{"compound": "cubic Sr2CaMoO6", "space_group": "Fm-3m", "method": "r²SCAN", "cell length a [angstrom]": 8.265, "density [g cm⁻³]": 4.791, "average nearest-neighbor distance [angstrom]": 2.144, "mean nearest-neighbour (NN) distance of strontium for a coordination number of 12 [angstrom]": 2.926}
{"compound": "YSc3InN5", "space_group": "I4mm", "system": "Ba substituting for Y, 1 in 5", "method": "PBEsol", "cell length a [angstrom]": 3.253, "cell length c [angstrom]": 23.56, "⟨dNN⟩ (dopant site, 6-fold coordination) [angstrom]": 2.546, "volume change per atom [%]": 2.715}
{"compound": "(11-20) hexagonal Y2ScAlO6 surface", "space_group": "P-6m2", "system": "film thickness 3.5 Å", "method": "PBEsol", "average nearest-neighbor distance [angstrom]": 1.946, "vertical distance between the film's topmost and bottommost nuclei [angstrom]": 2.284, "minimum atomic pair distance r_min [angstrom]": 1.777}
{"compound": "Hf", "system": "(10-10) surface slab, approximately 11 Å thick, with W on the outermost Hf sites", "method": "PBE", "work function φ [eV]": 4.64}
{"compound": "monoclinic ordered W0.5Mo0.5O2", "space_group": "Cm", "system": "freestanding sheet, 3-layer-thick film", "method": "HSEsol", "calculated band gap [eV]": 1.50}
{"compound": "(10-10) 2H-AlN surface", "system": "film thickness 13.5 Å", "method": "PBE0@PBE", "calculated lowest direct bandgap [eV]": 4.743, "experiment": "bulk AlN (2H, P63mc): band gap 6.2 eV (direct)"}
{"compound": "rhombohedral CaMg3Te8", "space_group": "R-3", "method": "SevenNet-0 (machine-learned potential)", "formation energy from the elements [eV per atom]": -0.68}
{"compound": "L11 CuNi", "method": "r²SCAN", "average Fermi velocity [10⁵ m/s]": 3.703}
{"compound": "skippenite (Bi2Se2Te)", "space_group": "R-3m", "system": "sheet, 1 layer", "method": "PBE+D3(BJ)", "IP [eV]": 5.90}
{"compound": "tetragonal Sr2NiTeO6", "space_group": "I4/m", "system": "strontium-site lanthanum (La(Sr)), 1 in every 10 substituted", "method": "r²SCAN", "remark": "not the ground state", "calculated maximum gap around the Fermi energy [eV]": 1.589, "calculated HOMO-LUMO gap [eV]": 0.000, "experiment": "undoped Sr2NiTeO6 (C2/m): band gap 3.97 eV (powder, diffuse reflectance)"}
{"compound": "(110) cubic AlSb surface", "space_group": "F-43m", "system": "film thickness 8.7 Å", "method": "HSE06@PBE", "electron affinity [eV]": 3.90, "experiment": "electron affinity 3.6 eV (single crystal, (110) face, 300 K)"}
{"compound": "orthorhombic ordered Si0.5Ge0.5", "space_group": "Imm2", "system": "germanium-site phosphorus (P(Ge)), +1.2% biaxial strain in the (110) plane, 1/16 doping", "method": "PBE", "remark": "doubtful: it includes the strain energy of another functional's geometry", "energy of substitution [eV]": 0.47}
{"compound": "2H-TaS2", "system": "freestanding sheet, 3-layer-thick film", "method": "PBE+D3(BJ)", "work function φ [eV]": 5.93, "experiment": "TaS2 (P63/mmc): work function 5.6 eV"}
{"compound": "(11-20) CuPt-ordered InP0.5As0.5 surface", "system": "film thickness 8.5 Å", "method": "HSE06@PBE", "calculated band gap [eV]": 1.60}
{"compound": "monoclinic ordered Al1.5Ga0.5O3", "space_group": "Cm", "method": "PBE", "formation energy from the elements [eV per atom]": -2.70}
{"compound": "trigonal ordered Cd0.25Zn0.75O", "space_group": "P3m1", "system": "zinc-site aluminum (Al(Zn)) (site 2 of 3), dopant: Al, 16.7%", "method": "r²SCAN", "calculated HOMO-LUMO gap [eV]": 0.000}
{"compound": "monoclinic BiSbTe3", "space_group": "C2/m", "method": "PBE+D3(BJ)", "cell length a [angstrom]": 7.487, "unit-cell parameter b [angstrom]": 4.322, "cell length c [angstrom]": 20.19}
{"compound": "Sn4Pb3GeSe8", "system": "freestanding sheet", "method": "PBE", "remark": "doubtful", "IP [eV]": 4.21}
{"compound": "(111) face-centered cubic Sn surface", "system": "film thickness 5.6 Å", "method": "WC", "remark": "doubtful: it includes the strain energy of another functional's geometry", "surface energy γ [J m-2]": 0.32, "experiment": "Sn (I41/amd): mean surface energy 0.685 J/m² (solid-vapour, at the melting point)"}
{"compound": "LaAu2", "space_group": "P6/mmm", "system": "(10-11) surface, 13.5 Å film", "method": "PBEsol", "calculated band gap [eV]": 0.00}
{"compound": "Zn2PBr", "space_group": "R3m", "system": "sheet, 3 layers", "method": "PBE+D2", "remark": "doubtful", "IP [eV]": 4.14}
{"compound": "orthorhombic TiSi3O8", "space_group": "Immm", "system": "oxygen-site phosphorus (P(O)) (site 2 of 3), 1 in every 24 substituted", "method": "PW91", "remark": "doubtful: it includes the strain energy of another functional's geometry", "energy of substitution [eV]": 8.53}
{"compound": "triclinic SnGe4CSi14", "space_group": "P1", "method": "MACE-MPA-0 (machine-learned potential)", "polycrystalline longitudinal elastic wave velocity vl [km s⁻¹]": 6.042, "transverse elastic wave velocity in the polycrystal [km s⁻¹]": 3.415, "θD from elastic constants [K]": 413.4}
{"compound": "rhombohedral ordered Sn0.2Ge0.2Si0.6", "space_group": "R3m", "system": "tin-site indium (In(Sn)) (site 2 of 2), 1 in every 6 substituted", "method": "revPBE", "remark": "doubtful: it includes the strain energy of another functional's geometry", "energy of substitution [eV]": 0.41}
{"compound": "InGaAsSb", "space_group": "R3m", "system": "Be substituting for Ga, 1 in 7", "method": "LDA", "near-Fermi-level density of states (DOS, window half-width ≈ 0.4 eV) [states/eV per atom]": 0.137}
{"compound": "WC-type ZrTe", "method": "PBEsol", "remark": "doubtful: it includes the strain energy of another functional's geometry", "formation energy from the elements [eV per atom]": -0.98}
{"compound": "antifluorite Mg2Si", "method": "PBE", "polycrystalline longitudinal elastic wave velocity vl [km s⁻¹]": 7.652, "transverse elastic wave velocity in the polycrystal [km s⁻¹]": 4.815, "θD from elastic constants [K]": 568.1, "experiment": "Debye temperature 398 K"}
{"compound": "demicheleite-(Cl) (BiSCl)", "space_group": "Pnma", "system": "bismuth-site lead (Pb(Bi)), 1 in every 8 substituted", "method": "PBE+D3(BJ)", "cell length a [angstrom]": 7.917, "unit-cell parameter b [angstrom]": 4.011, "cell length c [angstrom]": 9.481, "⟨dNN⟩ (dopant site, 5-fold coordination) [angstrom]": 2.869, "volume change per atom [%]": -0.640}
{"compound": "(11-20) trigonal Li5In4 surface", "space_group": "P-3m1", "system": "film thickness 7.1 Å", "method": "PET-OMAD-S (machine-learned potential)", "surface energy γ [J m-2]": 0.61}
{"compound": "(100) orthorhombic HfNF surface", "space_group": "Pmn21", "system": "film thickness 5.0 Å", "method": "PBE", "average nearest-neighbor distance [angstrom]": 1.996, "vertical distance between the film's topmost and bottommost nuclei [angstrom]": 5.135, "minimum atomic pair distance r_min [angstrom]": 1.944}
{"compound": "rhombohedral ordered CdSe0.5Te0.5", "space_group": "R3m", "method": "PBEsol", "calculated HOMO-LUMO gap [eV]": 0.116}
{"compound": "(11-20) rhombohedral ordered AlP0.5As0.5 surface", "space_group": "R3m", "system": "film thickness 9.9 Å", "method": "PBEsol", "surface energy γ [J m-2]": 0.88}